## GaO(OH) (gallium oxide hydroxide) (#160)
HSE06 hybrid DFT results
calculated minimum direct energy gap: 5.86 eV
experiment: GaO(OH) (Pnma): band gap = 4.9 eV (nanostructure, UV-vis absorption)

## CdRb$_{2}$SiTe$_{4}$ (#121)
HSE06 hybrid DFT results
calculated minimum direct energy gap: 2.09 eV
calculated band gap including spin-orbit coupling: 1.70 eV

## Cd5Se4S (P3m1)
HSE06+D3 results
calculated minimum direct energy gap: 1.63 eV
calculated band gap including spin-orbit coupling: 1.49 eV
theoretical density: 5.58 g/cm^3
energy relative to the most stable decomposition products: 6 meV/atom

## Rh$_{2}$ZrScSbTe (#115)
HSE06 hybrid DFT results
calculated minimum direct energy gap: 1.45 eV
calculated band gap including spin-orbit coupling: 1.23 eV